Q: What does MACE-MPA-0 (machine-learned potential) give for AuCu3 in P-6m2?
A: The bulk elastic modulus is 129 GPa.
Experimentally, AuCu3 (Pm-3m) has a bulk modulus of 152 GPa.

Task: estimate the PBE+D3(BJ) result for a neutral V_Se center in MoSSe in P6̄m2, hexagonal (24-atom cell).
Answer: average outward movement of the atoms coordinating the defect site -0.050 angstrom and maximum atomic displacement in the host lattice 0.063 angstrom

Q: What does GGA-PBEsol give for wilkmanite (Ni3Se4) in C2/m?
A: The average DOS within approximately ±0.4 eV of the Fermi level is 0.600 states/eV per atom.

Task: estimate the GGA-PBE result for a neutral Zn_Cd center in CdZnO₂ in P4̄m2, tetragonal (under -2.4% of biaxial strain in the (001) plane (on the ordered crystal's own axes), 32-atom cell, from the pure elements) (remark: doubtful: it includes the strain energy of another functional's geometry).
Answer: formation enthalpy -1.18 eV

Q: What does DFT-LDA give for HfNi₂Si₂ in I4/mmm, tetragonal?
A: The average DOS within approximately ±0.4 eV of the Fermi level is 0.540 states/eV per atom.

Task: estimate the PBE0@PBE result for a neutral Hᵢ center in Si₂CO₆ in C2, monoclinic (36-atom cell).
Answer: calculated energy gap between occupied and unoccupied states 4.447 eV, net spin magnetic moment per cell 1 μ_B and maximum spin magnetic moment on a single atom 0.280 μ_B

Task: estimate the GGA-PBE result for hexagonal Ta5Si3 in P63/mcm.
Answer: average DOS within approximately ±0.4 eV of the Fermi level 0.622 states/eV per atom

Task: estimate the PBE0@PBE result for Ga₂AlPAs₂ in Imm2, orthorhombic.
Answer: calculated largest spacing between adjacent energy levels near the Fermi level 2.652 eV and calculated energy gap between occupied and unoccupied states 2.652 eV

Q: What does rev-vdW-DF2 give for the Ti₂SiGe₃ (1 0 0) surface in C2, monoclinic (8.7 Å film)?
A: The WF is 4.47 eV.

Task: estimate the HSE06@PBE result for the (11-20) surface of AlGaN2 in P3m1 (6.3 Å film).
Answer: calculated bandgap 3.40 eV

Q: What does PBE+D3(BJ) give for a freestanding sheet of Sb₄S₃Se₃ in Pm, monoclinic (1 layer)?
A: The cleavage energy Ecl is 0.60 J m-2.

Q: What does GGA-PBEsol give for a neutral V_N center (next to 1 Al, 1 In and 3 Mg) in MgAlInTiN₄ in P3m1, trigonal (32-atom cell, from the pure elements)?
A: The formation enthalpy is 1.71 eV.

Task: estimate the GGA-PBEsol result for a neutral Ar interstitial in wurtzite SiGe in P63mc (36-atom cell, Si-rich).
Answer: formation enthalpy 3.92 eV

Task: estimate the GGA-PBEsol result for the CuPt-type GaInAs₂ (112̄0) surface (6.2 Å film).
Answer: ionization potential (IP) 4.99 eV

Q: What does r2SCAN+rVV10 give for a sheet of BiSbSTe2?
A: The EA is 4.36 eV.

Task: estimate the GGA-PBE result for MgZnSi₂O₆ in R3, rhombohedral (remark: doubtful).
Answer: reciprocal of the direction-averaged inverse hole effective mass 2.394 mₑ

Q: What does GGA-PBEsol give for a Ga_Zn center (site 1 of 2) in MgZn₂S₃ in R3m, rhombohedral (1 in 8)?
A: The energy of substitution is 1.48 eV.

Task: estimate the r2SCAN0 result for a neutral Ge vacancy (site 1 of 3) in SiGe3S4Se4 in P1 (36-atom cell).
Answer: calculated largest spacing between adjacent energy levels near the Fermi level 2.297 eV and calculated energy gap between occupied and unoccupied states 2.297 eV

Q: What does GGA-PBE give for a neutral S vacancy in Na3AuS2 in R-3c (24-atom cell, from the pure elements) (remark: doubtful: it includes the strain energy of another functional's geometry)?
A: The formation enthalpy is 2.62 eV.

Task: estimate the SevenNet-l3i5 (machine-learned potential) result for CoAuSe₄ in P2₁/c, monoclinic.
Answer: volume 19.8 Å³ per atom

Q: What does r²SCAN give for a Sr_La center in L12 lanthanum tristannide (1 in 8)?
A: The lattice parameter a is 4.807 angstrom, the average of the 12 shortest interatomic distances from the doping site is 3.402 angstrom and the relative change in mean atomic volume is 0.331 %.

Q: What does GGA-PBEsol give for the TaRu₃ (1 1 1) surface in Pm3̄m, cubic (4.5 Å film)?
A: The avg. NN distance rNN is 2.559 angstrom, the film thickness t from the outermost nuclear positions is 2.064 angstrom and the smallest interatomic separation is 2.559 angstrom.

Task: estimate the HSE result for a (101̄0)-cut slab of chromium monotelluride (CrTe) (about 10 Å thick) (remark: doubtful: this k-mesh is coarse for a metal).
Answer: WF 4.78 eV

Task: estimate the PET-OMat-S (machine-learned potential) result for Ba₂FeNiF₈ in Cm, monoclinic.
Answer: shear modulus (VRH average) 22.35 GPa, Hill-averaged Young's modulus 59.29 GPa, ω_max(Γ) of the simulation cell 453.8 1/cm, polycrystalline Poisson's ratio ν (Hill average) 0.326, longitudinal acoustic velocity (polycrystalline average) 4.271 km s⁻¹ and vt (polycrystal) 2.168 km s⁻¹